First-principles data

Within r2SCAN, CrGeO4 (space group I41md) is found to have an a-axis length of 6.210 Å, a lattice parameter c of 5.827 Å, a ρ of 5.575 g cm⁻³, an average nearest-neighbor distance ⟨dNN⟩ of 1.876 Å and a minimum atomic pair distance r_min of 1.873 Å. Sc6FeZn5 (space group Immm) was studied in r2SCAN, where its a-axis length equals 4.635 Å, its unit-cell edge length b equals 6.657 Å, its lattice parameter c equals 13.86 Å, its ρ equals 5.067 g cm⁻³, its average nearest-neighbor distance ⟨dNN⟩ equals 2.794 Å and its minimum atomic pair distance r_min equals 2.740 Å. An iodine dopant on a tellurium site in AgInSeTe (space group R3m) (1 out of 7) was studied in PBEsol, where its a-axis length equals 4.428 Å, its lattice parameter c equals 21.56 Å, its average distance from the impurity site to the 4 nearest atoms equals 3.146 Å and its relative change in volume per atom equals 0.243 %. Fe3NiSi4 (space group R3) was studied in r2SCAN, where its a-axis length equals 6.237 Å and its lattice parameter c equals 7.702 Å. Within PBEsol, a scandium dopant on a calcium site in SrCa2Mg9 (space group R-3m) (1 out of 8) is found to have an a-axis length of 6.184 Å, a lattice parameter c of 29.49 Å, an average distance from the impurity site to the 16 nearest atoms of 3.596 Å and a relative change in volume per atom of -1.231 %. Ni substituting for B in BN (space group F-43m) (1 in 27) was studied in r2SCAN, where its a-axis length equals 3.643 Å, its average distance from the impurity site to the 4 nearest atoms equals 1.781 Å and its relative change in volume per atom equals 2.768 %. InSnSb2 (space group R-3m) was studied in r2SCAN, where its a-axis length equals 4.326 Å and its lattice parameter c equals 21.14 Å. YZrP2 (space group R-3m) was studied in r2SCAN, where its a-axis length equals 3.851 Å, its lattice parameter c equals 19.09 Å, its ρ equals 4.919 g cm⁻³, its average nearest-neighbor distance ⟨dNN⟩ equals 2.707 Å and its minimum atomic pair distance r_min equals 2.679 Å. Within r2SCAN, a tungsten dopant on a tantalum site in CaTaNO2 (space group I4/mcm) (1 out of 8) is found to have an a-axis length of 5.462 Å, a lattice parameter c of 8.124 Å, an average distance from the impurity site to the 6 nearest atoms of 1.992 Å and a relative change in volume per atom of -0.193 %. Within r2SCAN, C substituting for N (site 5 of 5) in Sc5Al3N8 (space group Pmmm) (12.5% C) is found to have an a-axis length of 3.035 Å, a unit-cell edge length b of 4.428 Å, a lattice parameter c of 12.39 Å, an average distance from the impurity site to the 6 nearest atoms of 2.271 Å and a relative change in volume per atom of 1.520 %. Within PBEsol, Mn2CoSn (space group F-43m) (remark: doubtful) is found to have an a-axis length of 5.917 Å. When it is measured, a = 6.059 Å (polycrystal, powder XRD). Within rVV10, AuSb2F12 (space group P-1) is found to have an a-axis length of 5.144 Å, a unit-cell edge length b of 5.438 Å and a lattice parameter c of 8.746 Å. When it is measured, a = 5.3, b = 5.438, c = 8.768 Å (on the paper's own axes). Within r2SCAN, Sr2ZnReO6 (space group I4/m) is found to have an a-axis length of 5.551 Å, a lattice parameter c of 8.099 Å, a ρ of 6.957 g cm⁻³, an average nearest-neighbor distance ⟨dNN⟩ of 2.074 Å and a mean interatomic distance between strontium and its 12 nearest neighbouring atoms of 2.813 Å. Experimentally, it has a = 5.579, c = 8.005 Å (diffraction). Ca3Fe3Si2SbO14 (space group P321) was studied in r2SCAN (remark: not the ground state), where its a-axis length equals 8.127 Å and its lattice parameter c equals 5.068 Å. When Ca3Fe3Si2SbO14 (P321) is measured, a = 8.112, c = 5.057 Å (langasite, 300 K, x-ray powder diffraction). A freestanding sheet of GeTiTe3 was studied in r2SCAN, where its a-axis length equals 6.961 Å and its out-of-plane distance between the outermost atoms equals 3.570 Å. Within r2SCAN, W (space group Im-3m) is found to have an a-axis length of 3.173 Å, a ρ of 19.11 g cm⁻³, an average nearest-neighbor distance ⟨dNN⟩ of 2.748 Å and a mean interatomic distance between tungsten and its 8 nearest neighbouring atoms of 2.748 Å. When W (Im-3m) is measured, a = 3.16 Å (powder, Debye-Scherrer X-ray diffraction) and the density is 19.3 g/cm³ (bulk). Within r2SCAN, an antimony dopant on a tellurium site in rubidium hexachlorotellurate (space group I4/m) (1 out of 4) is found to have an a-axis length of 7.258 Å, a lattice parameter c of 10.28 Å, an average distance from the impurity site to the 6 nearest atoms of 2.516 Å and a relative change in volume per atom of -0.761 %. Within HSE06, BiInO3 (space group Pnma) is found to have an a-axis length of 6.039 Å, a unit-cell edge length b of 8.115 Å, a lattice parameter c of 5.590 Å, a ρ of 9.016 g cm⁻³, an average nearest-neighbor distance ⟨dNN⟩ of 2.179 Å and a mean interatomic distance between bismuth and its 8 nearest neighbouring atoms of 2.592 Å. Experiment gives it a = 5.955, b = 8.386, c = 5.602 Å (diffraction, on the paper's own axes). Within r2SCAN, Al2NP (space group Cm) is found to have an a-axis length of 11.43 Å, a unit-cell edge length b of 3.462 Å and a lattice parameter c of 6.058 Å. A lead dopant on a sodium site in K3NaCu2As2 (space group Pm) (1 out of 4) was studied in r2SCAN, where its a-axis length equals 6.212 Å, its unit-cell edge length b equals 5.591 Å, its lattice parameter c equals 6.245 Å, its average distance from the impurity site to the 14 nearest atoms equals 3.512 Å and its relative change in volume per atom equals 0.597 %. Within HSE06, Ta substituting for V (site 1 of 3) in NbV3O10 (space group Pm) (16.7% Ta) is found to have an a-axis length of 4.141 Å, a unit-cell edge length b of 3.655 Å, a lattice parameter c of 12.02 Å, an average distance from the impurity site to the 5 nearest atoms of 1.942 Å and a relative change in volume per atom of -1.110 %. Within r2SCAN, Li substituting for Nb in Nb3Te (space group Pm-3n) (16.7% Li) is found to have an a-axis length of 5.254 Å, an average distance from the impurity site to the 14 nearest atoms of 3.051 Å and a relative change in volume per atom of -0.965 %. Within r2SCAN, wolframite-type InVO4 (space group P2/c) is found to have an a-axis length of 4.738 Å, a unit-cell edge length b of 5.631 Å and a lattice parameter c of 4.942 Å. YTaN2 (space group P6_3/mmc) was studied in PBEsol, where its a-axis length equals 3.152 Å and its lattice parameter c equals 10.99 Å. Within r2SCAN, Bi substituting for Si (site 1 of 7) in Sn3Si7 (space group Imm2) (1 in 21) is found to have an a-axis length of 4.127 Å, a unit-cell edge length b of 4.131 Å, a lattice parameter c of 29.00 Å, an average distance from the impurity site to the 4 nearest atoms of 2.717 Å and a relative change in volume per atom of 2.648 %. Within r2SCAN, Ti5In2Sb (space group I4/mmm) is found to have an a-axis length of 4.171 Å and a lattice parameter c of 16.83 Å. Se substituting for S in celestine (SrSO4) (space group Pnma) (12.5% Se) was studied in HSE06, where its a-axis length equals 8.395 Å, its unit-cell edge length b equals 5.448 Å, its lattice parameter c equals 6.941 Å, its average distance from the impurity site to the 4 nearest atoms equals 1.632 Å and its relative change in volume per atom equals 1.391 %. Within r2SCAN, a scandium dopant on a titanium site (site 1 of 2) in Ti4MoC5 (space group R-3m) (1 out of 16) is found to have an a-axis length of 3.066 Å, a lattice parameter c of 37.79 Å, an average distance from the impurity site to the 6 nearest atoms of 2.232 Å and a relative change in volume per atom of 1.017 %. Within PBEsol, lanthanum vanadite (space group R-3c) (remark: not the ground state) is found to have an a-axis length of 5.530 Å and a lattice parameter c of 13.22 Å. Within r2SCAN, Pb2Sn2S2TeSe (space group C2/m) is found to have an a-axis length of 27.71 Å, a unit-cell edge length b of 4.302 Å, a lattice parameter c of 7.752 Å and a cell angle beta (conventional cell) of 95.51 degrees. A tin dopant on a zirconium site in ZrGe2N4 (space group Cc) (1 out of 4) was studied in HSE06, where its a-axis length equals 6.484 Å, its unit-cell edge length b equals 9.937 Å, its lattice parameter c equals 5.884 Å, its average distance from the impurity site to the 6 nearest atoms equals 2.263 Å and its relative change in volume per atom equals 0.607 %. A lutetium dopant on an yttrium site in YIr2GaSi (space group P4/nmm) (1 out of 8) was studied in r2SCAN, where its a-axis length equals 4.065 Å, its lattice parameter c equals 10.32 Å, its average distance from the impurity site to the 16 nearest atoms equals 3.175 Å and its relative change in volume per atom equals -0.332 %.